Calculated properties

formula & symmetry & system & method & result & lab value \\
\hline
LaCu2Ag3 & P6/mmm & on the lattice of LaPt2Ag3 & r²SCAN & density of states within about 0.2 eV of the Fermi energy 0.502 states/eV per atom; polarization-averaged intraband plasma energy 4.673 eV; bare in-plane plasma frequency ω$_{p}$,ab 3.377 eV; intraband plasma energy for polarisation parallel to the c axis 6.535 eV; directionally averaged resistivity–mean free path product 15.99 10⁻¹⁶ Ω m²; in-plane ρλ product 28.29 10⁻¹⁶ Ω m² & - \\
Ca$_{6}$InGaO$_{2}$ & #225 & under 1 GPa & HSE06 & density of states within about 0.2 eV of the Fermi energy 0.583 states/eV per atom & - \\
HfTiAu & #129 & - & HSE06 & density of states within about 0.2 eV of the Fermi energy 0.259 states/eV per atom; G$_{H}$ 71.74 GPa; Young's modulus (Voigt–Reuss–Hill average) 184.5 GPa; stiffness matrix element C11 243.2 GPa; stiffness matrix element C12 70.53 GPa; stiffness matrix element C13 116.0 GPa & - \\
Hf$_{4}$CoP & #97 & - & r²SCAN & density of states within about 0.2 eV of the Fermi energy 0.863 states/eV per atom; polarization-averaged intraband plasma energy 2.385 eV; bare in-plane plasma frequency ω$_{p}$,ab 2.180 eV; intraband plasma energy for polarisation parallel to the c axis 2.750 eV; directionally averaged resistivity–mean free path product 19.92 10⁻¹⁶ Ω m²; in-plane ρλ product 22.03 10⁻¹⁶ Ω m² & - \\
Ti$_{4}$GaB$_{2}$S & #187 & - & TM & density of states within about 0.2 eV of the Fermi energy 0.503 states/eV per atom & - \\
ZrPb & #63 & - & LDA & density of states within about 0.2 eV of the Fermi energy 0.563 states/eV per atom & - \\
Ti3MoRh2 & P4/mmm & - & r²SCAN & density of states within about 0.2 eV of the Fermi energy 0.629 states/eV per atom; polarization-averaged intraband plasma energy 3.751 eV; bare in-plane plasma frequency ω$_{p}$,ab 4.021 eV; intraband plasma energy for polarisation parallel to the c axis 3.144 eV; directionally averaged resistivity–mean free path product 13.38 10⁻¹⁶ Ω m²; in-plane ρλ product 11.49 10⁻¹⁶ Ω m² & - \\
YAuC$_{2}$ & #38 & with the lattice vectors of YRhC$_{2}$ & HISS & density of states within about 0.2 eV of the Fermi energy 0.177 states/eV per atom; average v$_{F}$ 6.642 10⁵ m/s & - \\
YZn$_{3}$ & #221 & - & PBEsol & density of states within about 0.2 eV of the Fermi energy 0.794 states/eV per atom; average v$_{F}$ 4.915 10⁵ m/s; polarization-averaged intraband plasma energy 6.184 eV; directionally averaged resistivity–mean free path product 7.983 10⁻¹⁶ Ω m² & - \\
LaCu$_{2}$In$_{3}$ & #191 & - & HSE06 & density of states within about 0.2 eV of the Fermi energy 0.300 states/eV per atom; G$_{H}$ 40.64 GPa; Young's modulus (Voigt–Reuss–Hill average) 102.8 GPa; stiffness matrix element C11 118.6 GPa; stiffness matrix element C12 49.44 GPa; stiffness matrix element C13 48.95 GPa & - \\
AgB & #166 & - & LDA & density of states within about 0.2 eV of the Fermi energy 0.284 states/eV per atom & - \\
antiperovskite Lu$_{3}$AlC & - & - & r²SCAN-L & density of states within about 0.2 eV of the Fermi energy 0.136 states/eV per atom & - \\
Ca$_{2}$N$_{2}$H & #15 & with the lattice vectors of Ba$_{2}$N$_{2}$H & r²SCAN+D4 & density of states within about 0.2 eV of the Fermi energy 0.608 states/eV per atom & - \\
AgCu2Al & P4/mmm & - & vdW-DF3-opt1 & density of states within about 0.2 eV of the Fermi energy 0.281 states/eV per atom; average v$_{F}$ 10.73 10⁵ m/s & - \\
L10 CoPt & #123 & under uniaxial strain of +1% in the [001] direction & PBEsol & density of states within about 0.2 eV of the Fermi energy 1.076 states/eV per atom; average v$_{F}$ 4.005 10⁵ m/s; electron spin polarization in an energy window around E$_{F}$ -61.53 %; max. atomic spin moment m$_{s}$ 1.869 Bohr magnetons; strain energy 0.971 meV/atom; uniaxial stress σ (positive in tension) 2.379 GPa & CoPt (P4/mmm): ordered moment 1.7 μB (for Co, on a powder) \\
Y$_{3}$IrPd$_{2}$Al$_{3}$ & #189 & - & WC & density of states within about 0.2 eV of the Fermi energy 0.668 states/eV per atom & - \\